Calculated properties

MoFe2B4 [Immm], (001) surface, 6.3 Å film; DFT-LDA; density of states N(E) averaged over approximately E_F ± 0.2 eV 0.699 states/eV per atom; electron spin polarization in an energy window around E_F -30.34 %; maximum site-projected spin moment 1.422 μ_B
L10 MnGa(110) surface, slab thickness = 15.1 Å; DFT-LDA; workfunction 4.75 eV
RhCo(11-20) surface [R-3m, rhombohedral], slab thickness = 9.1 Å; DFT (PBEsol); density of states N(E) averaged over approximately E_F ± 0.2 eV 1.507 states/eV per atom; electron spin polarization in an energy window around E_F -23.59 %; maximum site-projected spin moment 1.930 μ_B
chalcopyrite ZnSiP2 [I-42d, tetragonal]; DFT (PBE); calculated band gap E_g 1.31 eV; vs measured: band gap 2.1 eV (chalcopyrite, earlier experiments on single crystals)
PbSnSTe [R3m], (11-20) surface, 8.8 Å film; DFT (r2SCAN); ionisation energy 4.73 eV
In6PAs3Sb2 [Pmm2, orthorhombic]; DFT-LDA; unit-cell edge length a 4.358 Å; b lattice parameter 4.359 Å; c 18.33 Å
cubic CdS(110) surface [F-43m, cubic], slab thickness = 6.3 Å; DFT (PBE); surface energy per unit area 0.38 J m-2
Al5N3As2 [I-4m2, tetragonal]; SevenNet-0 (machine-learned potential) (remark: doubtful: it relaxed to a cell whose proportions differ from the given one's by over 8%); E_form -0.78 eV per atom
CsGeBr2Cl(010) surface [Cm, monoclinic], slab thickness = 16.0 Å; rSCAN; EA 3.26 eV
Sr2HfTiO6 [P4/mmm]; DFT (PBE); E_form -3.26 eV per atom
ScAlO3 [R3c, rhombohedral]; SevenNet-0 (machine-learned potential); volume per atom 10.1 Å^3/atom; vs measured: ScAlO3 (Pnma): volume 9.30 Å³/atom (diffraction)
SnSi2C3 [Imm2, orthorhombic], two-dimensional (2D) nanosheet, layer count 1; DFT-LDA (remark: doubtful); workfunction 5.11 eV